First-principles data

In experiments on Ce2O3 (P-3m1), the bulk modulus is 111 GPa (powder, high-pressure X-ray diffraction). r²SCAN+U predicts that Ce2O3 [Ia-3] has a bulk modulus B of 122 GPa.

r²SCAN gives Ca2PtSi2 [C2/m] a shear modulus of 44.0 GPa, a Young's modulus of 110 GPa, a ν of 0.25, a crystal density of 5.32 g/cc, a bulk modulus of 73.5 GPa and a universal elastic anisotropy index of 0.45.

r²SCAN predicts that Y6BiP3Se2 [C2/m] has an EF-referenced center of mass of the occupied P 3p partial DOS of -3.32 eV, a number of electrons in occupied 4p states per Se atom of 4.7 and an EF-referenced center of mass of the occupied Se 4p partial DOS of -4.52 eV.

r²SCAN gives LaMg2N2 [P-3m1] a ΔHf of -0.9 eV per atom.